r²SCAN predicts that Ag2 F5 (space group C2/m, #12) has a mass per unit volume of 4.55 g/cm^3 and an energy relative to competing phases of -5 meV per atom.

r2SCAN with spin-orbit coupling predicts that Cu3 Li1 S2 (space group P2$_1$, #4) has a r2SCAN spin splitting at the valence band maximum of 42 meV, a spin splitting at the bottom of the conduction band with the r2SCAN meta-GGA of 0.000 meV, an α$_R$ (CBM, r2SCAN) of 0.04 eV Å and a valley splitting energy at the top of the valence band with the r2SCAN meta-GGA of 0.000 meV.

PBE gives C14 YMg2 (space group P63/mmc) a heat of formation of -0.09 eV/atom. As measured, it has a formation enthalpy of -36.01 kJ/mol (calorimetry).

r²SCAN predicts that spinel Mn$_2$FeO$_4$ (space group I4$_1$/amd, #141) has a maximum local magnetic moment of 3.57 μ_B, a μ_0M_s of 0.62 T, an absolute value of the spin polarization at E$_F$ of 100 % and a lowest energy among non-FM spin configurations, referenced to FM of -245.7 meV per magnetic atom. In experiments on Mn2FeO4 (spinel), the saturation moment per atom is 0.221 μB.

r²SCAN predicts that Co1 Li1 O4 Rh1 (space group Imma, #74) has a mass per unit volume of 5.56 g/cm^3, an energy relative to competing phases of 40 meV per atom, a crystal binding energy relative to isolated atoms of 4.67 eV/atom and an electronic density of states at the Fermi level N(E$_F$) of 0.59 per eV per atom.

r2SCAN+U fit to orders, Monte Carlo predicts that F7 Li1 O1 V4 (space group P4mm, #99) (transition: Néel) has a Néel point from a spin-model fit to magnetic orders of 335 K.

r2SCAN+rVV10 gives Ag1 Au1 Cl4 Tl2 (space group P4$_2$/mcm, #132) an average volume per atom of 25.6 Å³ per atom.

r²SCAN gives B2 La1 O6 Ti1 (space group P$\bar{1}$, #2) an average volume per atom of 11.5 Å³ per atom.

r²SCAN gives B2 Cr1 Re3 (space group Pmc2$_1$, #26) an average volume per atom of 11.0 Å³ per atom.

r2SCAN+D4 gives Ti1 Zn2 (space group R3m, #160) a mass per unit volume of 6.64 g/cm^3 and an electronic density of states at the Fermi level N(E$_F$) of 0.601 per eV per atom.

r²SCAN gives Ni2Si (space group P-62m) a mass per unit volume of 7.51 g/cm^3, an energy relative to competing phases of -43 meV per atom, a crystal binding energy relative to isolated atoms of 5.18 eV/atom and an electronic density of states at the Fermi level N(E$_F$) of 0.30 per eV per atom. Experimentally, Ni2Si (orthorhombic, Pnma) has a density of 7.4 g/cm³ (298 K).

r2SCAN+U fit to orders predicts that Co1 Cr1 Mn1 O4 (space group C2/c, #15) (transition: Curie) has a Weiss temperature θ from a fit to spin-configuration energies of -255 K.

r²SCAN predicts that hexagonal Laves phase Mn$_2$Co$_3$Ge has a magnetic polarization (J = μ_0M) from r2SCAN of 1.95 T.

r²SCAN gives Ni4 Si1 Th1 (space group Cmmm, #65) a mass per unit volume of 9.84 g/cm^3, a crystal binding energy relative to isolated atoms of 5.47 eV/atom and an electronic density of states at the Fermi level N(E$_F$) of 0.606 per eV per atom.

r2SCAN+U predicts that Cr3 Mn3 O8 (space group C2/m, #12) has a mass per unit volume of 4.90 g/cm^3 and an energy relative to competing phases of 10 meV per atom.

r²SCAN gives Ba2Al2ZrO7 (space group C2/c) a theoretical VBM–CBM gap of 5.22 eV.